PBE gives Co3PtSi4 in Amm2 (+0.5% (010) biaxial strain) a magnetic moment per atom of 0.2 μB/atom.
In the lab, unstrained LaAlO3 (Pm-3m) shows a volume of 11.11 Å³/atom (diffraction). PET-MAD-S 1.6 (machine-learned potential) gives cubic LaAlO3 in Pm-3m (-1% biaxial strain in the (001) plane) an average volume per atom of 11 A^3/atom.
Experiment gives TiO2 (I41/amd) a band gap of 3.27 eV (anatase, powder, UV-Vis diffuse reflectance). PBEsol gives anatase TiO2 in I4_1/amd (anatase-type starting geometry) a computed energy band gap of 2.1 eV.
HSE06@PBE gives Li6S2HCl in C2 a computed energy band gap of 4.3 eV.
Measurements on unstrained Ta2O5 (orthorhombic) find a density of 8.02 g/cm³ (theoretical density). PBE gives Ta2O5 in Pmm2 (+1% (001) biaxial strain) a cell length a of 3.905 angstrom, a b-axis length of 7.490 angstrom, a cell parameter along the c axis of 6.195 angstrom, a crystal density of 8.100 g cm⁻³, an average nearest-neighbor distance of 1.956 angstrom and a shortest Ta nearest-neighbour distance of 1.929 angstrom.
optB88-vdW gives SnSi4C5 in P3m1 a computed energy band gap of 1.0 eV.
PET-MAD-S 1.6 (machine-learned potential) predicts that Cu2AgNi in P2_1/m (-2% (010) biaxial strain) has a strain-induced change in total energy of 8.651 meV atom⁻¹ and a mean in-plane stress (negative in compression) of -5.205 GPa.
PBE predicts that Sn3HfS8 in R-3m (uniaxially strained by -1% along [1-100]) has an electron effective mass m* of 0.42 m0.